DFT results

crystal	symmetry	case	functional	remark	result	measured
triclinic TlGe₂SbSe₆	P1	-	r2SCAN, of the electrons alone	-	birefringence 0.427; refractive index 2.926	-
monoclinic LuBO₃	C2/m	-	r2SCAN	-	net magnetic moment 0.0 μB/atom	-
monoclinic YBiCu₂S₄	P2/m	-	r2SCAN	-	electronic permittivity 11.99; lowest optical vibration -32 cm⁻¹; highest vibration at Γ, with the longitudinal shift 328 cm⁻¹	-
PbLaAlS4	P21	-	HSE06	-	computed band gap 3.2 eV	-
monoclinic Cd₄AsSe₂Cl	Pm	-	r2SCAN+rVV10	-	net magnetic moment 0.0 μB/atom	-
Th2PdC2	I4/mmm	-	isotropic Eliashberg theory in PBEsol, with spin-orbit coupling	-	superconducting temperature by isotropic Eliashberg theory, with spin-orbit coupling 0.0 K	-
hexagonal Li₂O₂	P6̄m2	-	HSE06	-	volume 8 Å³/atom	Li2O2 (P63/mmc): volume 8.37 Å³/atom (diffraction)
Ca2BN2Cl	R-3m	gap: own, wavelength: 589, thickness: 500	r2SCAN with independent particles and r2SCAN's gap, where absorption reaches 1 per μm	by direct transitions alone, 1.04 eV above the indirect gap	photon energy at which absorption reaches 1 per μm 4.58 eV	-
monoclinic K₄Ge₂SiTe₆	P2₁	-	r2SCAN	-	net magnetic moment 0.0 μB/atom	-
monoclinic MgP₂O₆	C2	-	r2SCAN, of the electrons alone, at long wavelengths	-	refractive index 1.513; birefringence 0.022	MgP2O6 (amorphous): refractive index 1.4974 (at 546.06 nm, melt-quenched glass)
Li4BaCu3	P-62m	-	r2SCAN	-	net magnetic moment 0.0 μB/atom	-
Mg2AlB6	P6/mmm	-	isotropic Eliashberg theory in PBEsol	-	superconducting temperature by isotropic Eliashberg theory 1.3 K	-
TlGeI2Br	Pc	-	r2SCAN with spin-orbit coupling	-	Rashba coefficient of the conduction edge in r2SCAN 0.83 eV Å; share of the conduction edge's spins on one axis in r2SCAN 65 %; overall share of the conduction edge's spins on one axis in r2SCAN 62 %; valley splitting of the valence edge in r2SCAN 0.000 meV	-
monoclinic NbSe₂Cl₂	C2/m	-	r2SCAN+rVV10	-	net magnetic moment 0.0 μB/atom	-
AlB2-type TiB₂	P6/mmm	-	r2SCAN+rVV10	-	formation energy -1.1 eV/atom	formation enthalpy -324.1 kJ/mol (hexagonal)
tetragonal NaPd₂PtCd₂	P4/mmm	-	r2SCAN	-	computed band gap 0.0 eV	-